Ca2MgSi2O7 [P-421m]
functional: revPBE
G (polycrystalline average): 27.3 GPa
effective isotropic Young modulus Y: 73.3 GPa
ν (polycrystalline): 0.340
elastic stiffness coefficient c<sub>11</sub>: 125 GPa
elastic stiffness coefficient c<sub>12</sub>: 81.9 GPa
elastic stiffness coefficient c<sub>13</sub>: 37.4 GPa
lab value: C11 175 GPa (295 K, piezoelectric resonance), C13 66 GPa (295 K, piezoelectric resonance)

AlB2-type TaB<sub>2</sub> [P6/mmm]
functional: LAK
G (polycrystalline average): 200 GPa
effective isotropic Young modulus Y: 494 GPa
ν (polycrystalline): 0.236
elastic stiffness coefficient c<sub>11</sub>: 615 GPa
elastic stiffness coefficient c<sub>12</sub>: 147 GPa
elastic stiffness coefficient c<sub>13</sub>: 213 GPa
lab value: shear modulus 228 GPa (powder), Young's modulus 478 GPa (ceramic, 298 K, extrapolated to zero porosity)

theta-CuAl<sub>2</sub> [I4/mcm]
functional: r²SCAN
G (polycrystalline average): 44.3 GPa
effective isotropic Young modulus Y: 118 GPa
ν (polycrystalline): 0.329
elastic stiffness coefficient c<sub>11</sub>: 199 GPa
elastic stiffness coefficient c<sub>12</sub>: 75.7 GPa
elastic stiffness coefficient c<sub>13</sub>: 65.8 GPa
lab value: shear modulus 41.4 GPa (4.2 K, ultrasonic pulse-echo), Young's modulus 105 GPa (body-centred tetragonal), Poisson's ratio 0.34 (4.2 K, ultrasonic pulse-echo)

L12 Ni<sub>3</sub>Al
functional: LAK
G (polycrystalline average): 90.0 GPa
effective isotropic Young modulus Y: 230 GPa
ν (polycrystalline): 0.278
elastic stiffness coefficient c<sub>11</sub>: 237 GPa
elastic stiffness coefficient c<sub>12</sub>: 141 GPa
elastic stiffness coefficient c<sub>13</sub>: 141 GPa
lab value: shear modulus 77.3 GPa (L1_2), Young's modulus 201 GPa (γ', polycrystalline average), Poisson's ratio 0.305 (polycrystal, 298 K), C11 223 GPa (L1_2, single crystal, 298 K), C12 149 GPa (L1_2, extrapolated to 0 K)

K<sub>2</sub>Mg(CO<sub>3</sub>)<sub>2</sub> [R-3m]
functional: r²SCAN
G (polycrystalline average): 27.8 GPa
effective isotropic Young modulus Y: 73.0 GPa
ν (polycrystalline): 0.313
elastic stiffness coefficient c<sub>11</sub>: 182 GPa
elastic stiffness coefficient c<sub>12</sub>: 56.2 GPa
elastic stiffness coefficient c<sub>13</sub>: 31.9 GPa

wurtzite CuH
functional: HSEsol
G (polycrystalline average): 40.0 GPa
effective isotropic Young modulus Y: 108 GPa
ν (polycrystalline): 0.347
elastic stiffness coefficient c<sub>11</sub>: 169 GPa
elastic stiffness coefficient c<sub>12</sub>: 92.5 GPa
elastic stiffness coefficient c<sub>13</sub>: 90.3 GPa

Rh [Fm-3m]
functional: r2SCAN+D3
G (polycrystalline average): 170 GPa
effective isotropic Young modulus Y: 427 GPa
ν (polycrystalline): 0.259
elastic stiffness coefficient c<sub>11</sub>: 465 GPa
elastic stiffness coefficient c<sub>12</sub>: 211 GPa
elastic stiffness coefficient c<sub>13</sub>: 211 GPa
lab value: shear modulus 150 GPa (fcc), Young's modulus 386.4 GPa (fcc, annealed), Poisson's ratio 0.26 (fcc, 293 K), C11 412.6 GPa (single crystal, 300 K), C12 194 GPa (fcc, 300 K)

CsCl-type NH<sub>4</sub>Cl [P-43m]
functional: GGA-PBE
G (polycrystalline average): 11.4 GPa
effective isotropic Young modulus Y: 29.1 GPa
ν (polycrystalline): 0.280
elastic stiffness coefficient c<sub>11</sub>: 42.8 GPa
elastic stiffness coefficient c<sub>12</sub>: 11.8 GPa
elastic stiffness coefficient c<sub>13</sub>: 11.8 GPa